Simulation summary

crystal	symmetry	system	theory	result	expt.
lithium strontium tantalum oxide (Li2SrTa2O7)	I4/mmm	-	GGA-PBEsol	calculated density 6.750 g/cm^3; mean nearest-neighbour distance 2.033 Å; a-axis length 3.947 Å; lattice parameter c 18.17 Å; mean Ta–neighbor distance (6 nearest neighbors) 1.984 Å	a = 3.95, c = 18.2 Å (diffraction)
scandium indium gallium oxide (ScInGa2O6)	P-6m2	m/n superlattice, m = 2, n = 2	DFT-LDA	calculated density 5.977 g/cm^3; mean nearest-neighbour distance 1.962 Å; a-axis length 3.282 Å; lattice parameter c 23.55 Å; mean In–neighbor distance (6 nearest neighbors) 2.168 Å; mean Sc–neighbor distance (6 nearest neighbors) 2.123 Å	-
Ni2PdCoGe2Si2	Pmm2	m/n superlattice, m = 2, n = 2	r²SCAN	calculated density 7.877 g/cm^3; mean nearest-neighbour distance 2.359 Å; a-axis length 3.285 Å; lattice parameter b 12.88 Å; lattice parameter c 4.827 Å; mean Co–neighbor distance (12 nearest neighbors) 2.635 Å	-
TaNbGa6	Cmme	2 + 2 superlattice	GGA-PBE	calculated density 8.946 g/cm^3; mean nearest-neighbour distance 2.704 Å; a-axis length 5.412 Å; lattice parameter b 8.774 Å; lattice parameter c 10.82 Å; mean Nb–neighbor distance (12 nearest neighbors) 2.842 Å	-
Hf4CN3	C2/m	-	r²SCAN	calculated density 13.59 g/cm^3; mean nearest-neighbour distance 2.255 Å; a-axis length 10.65 Å; lattice parameter b 3.212 Å; lattice parameter c 5.566 Å; angle between the a and c axes of the conventional cell 99.96 deg	-
Ta2Ti2CN	Cmmm	m/n superlattice, m = 1, n = 1	GGA-PBE	calculated density 10.06 g/cm^3; mean nearest-neighbour distance 2.102 Å; a-axis length 7.065 Å; lattice parameter b 7.247 Å; lattice parameter c 3.118 Å; mean N–neighbor distance (6 nearest neighbors) 2.146 Å	-
MnP-type PdSi	Pnma	-	r²SCAN	calculated density 7.551 g/cm^3; mean nearest-neighbour distance 2.441 Å; a-axis length 5.610 Å; lattice parameter b 3.441 Å; lattice parameter c 6.130 Å; mean Si–neighbor distance (8 nearest neighbors) 2.577 Å	density 7.693 g/cm³ (MnP type, X-ray density), a = 5.617, b = 3.391, c = 6.153 Å (diffraction, on the paper's own axes)
indium gallium aluminum arsenide (In2GaAlAs4)	Pmm2	-	GGA-PBEsol	calculated density 5.127 g/cm^3; mean nearest-neighbour distance 2.510 Å; a-axis length 4.153 Å; lattice parameter b 8.306 Å; lattice parameter c 5.878 Å; mean As–neighbor distance (4 nearest neighbors) 2.546 Å	-